First-principles data

compound & symmetry & method & volume per atom [Å³ per atom] & observed \\
\hline
C26H12F2N2O4 & P2_1/c & HSE06+D3 & 10.4 & volume = 10.64 Å³/atom (295 K, diffraction) \\